Computed values

r2SCAN predicts that CaRe2Si2 [I4/mmm] has an average volume per atom of 17.3 A^3/atom. HSE06 predicts that Y2PtC [R-3m] has a calculated electronic band gap of 0.00 eV. r2SCAN+rVV10 gives Tl2PbSnS4 [I-42m] a magnetic moment of 0.00 μB/atom. r2SCAN predicts that Mg1 O6 Ti2 Zn1 [R-3] has a first-stage gravimetric Si uptake capacity of 5.0 %. r2SCAN0 predicts that LiBF4 [I41/a] has a calculated electronic band gap of 12.33 eV. r2SCAN+rVV10 predicts that Ba3 Cl9 Sr2 [P-4] (ISPIN = 1) has a ΔE_f of -2.83 eV per atom. PBE predicts that C2 Fe2 O7 [P-1] has a magnetic moment of 0.00 μB/atom. In experiments on Al2 Fe1 Zr6 (P-62m), the volume is 20.29 Å³/atom (diffraction). r2SCAN gives Al2 Fe1 Zr6 [P-62m] (ISPIN = 1) an average volume per atom of 20.2 A^3/atom. r2SCAN predicts that K2 Pb1 Pt3 [P6_3/mmc] has an average volume per atom of 21.8 A^3/atom. an estimate of Eu²⁺'s light (r2SCAN+U ΔSCF and a learned potential's force constants) predicts that Ba1 F8 Lu2 [C2/m] has an estimated Eu²⁺ Stokes shift of 0.09 eV and an estimated Eu²⁺ emission bandwidth at 300 K of 117 meV. HSEsol predicts that Br3 Cs1 Cu2 [Cmcm] has a magnetic moment of 0.00 μB/atom. r2SCAN+D4 gives COS [R3m] a ΔE_f of -0.53 eV per atom. r2SCAN gives Mo8 P5 [Pm] a ΔE_f of -0.52 eV per atom. PBEsol predicts that Li2 Rb1 S4 Sb1 [I-42m] has a calculated smallest valence-to-conduction band separation at the same k-point of 2.03 eV. r2SCAN+U gives Cl3 F3 K3 Ti1 [Cmm2] a magnetic moment of 0.00 μB/atom. r2SCAN+U predicts that VMoO5 (vanadyl molybdate) [P4/n] has an energy above the convex hull of competing phases of -26 meV atom⁻¹.